[SOGGA] V2O3F3 (P1), W_V center (site 1 of 4), 1 out of 12: total magnetization of the cell = 7.001 Bohr magnetons, max. atomic spin moment m_s = 0.941 Bohr magnetons
[DFT (LDA)] AgC2N3 (Pnma), Te_Ag center, 1 out of 8 (remark: doubtful): total magnetization of the cell = 0.989 Bohr magnetons
[r2SCAN+SOC] Ta4Al2CN(11-20) surface (P-3m1), 6.0 Å thick film: work function Φ = 3.8 eV
[DFT-HSE06] SnO2 (I41/amd): volume per atom = 28 Å3/atom [experimental value: SnO2 (P42/mnm): volume = 11.92 Å³/atom (diffraction)]